With r²SCAN+rVV10, we obtain for La<sub>2</sub>NI<sub>2</sub> (No. 166) (remark: the magnetic order is undecided) a maximum local moment m<sub>max</sub> of 0.03 μB, a saturation magnetic polarisation J<sub>s</sub> of 0.02 T and a spin polarization ratio at the Fermi energy (absolute value) of 11 %.
Calculations on Co2VSn (Fm-3m) with r2SCAN yield a ρ<sub>calc</sub> of 8.95 g/cc, an E<sub>compound</sub> − E<sub>competing</sub> phases of -2 meV/atom, an energy of cohesion of 4.43 eV/atom and a Fermi-level density of states of 0.91 per eV per atom.
Measurements on Sb2Te3 (R-3m) find a volume of 31.97 Å³/atom (302 K, diffraction). Calculations on antimony tritelluride (Sb<sub>2</sub>Te<sub>3</sub>) (No. 12) with r²SCAN+rVV10 yield a cell volume per atom of 33 Å³ per atom.
With r2SCAN, we obtain for Nb<sub>3</sub>WMo<sub>6</sub> (No. 11) a net magnetic moment μ of 0.0 Bohr magnetons per atom.
Calculations on Sr<sub>3</sub>CaGa<sub>8</sub>(SeO<sub>3</sub>)<sub>16</sub> (No. 1) with HSE06 yield a cell volume per atom of 14 Å³ per atom.
Calculations on Ta<sub>5</sub>Os (No. 12) with r2SCAN yield a ρ<sub>calc</sub> of 17.63 g/cc, an E<sub>compound</sub> − E<sub>competing</sub> phases of 7 meV/atom, an energy of cohesion of 8.23 eV/atom and a Fermi-level density of states of 0.68 per eV per atom.
With r²SCAN, against HSE06's band edges, we obtain for an oxygen vacancy defect (Vac<sub>O</sub>) in orthorhombic perovskite LaTmO<sub>3</sub> (remark: 4f levels left out) an oxygen vacancy donor level below the conduction band minimum of 2.13 eV, a deepest defect level measured from the nearest band edge of 3.20 eV and an E<sub>A</sub> − E<sub>V</sub> of 5.52 eV.
With r2SCAN, we obtain for the (10-10) surface of PtTa<sub>11</sub>N<sub>12</sub> (No. 155) a vacuum work function of 4.6 eV.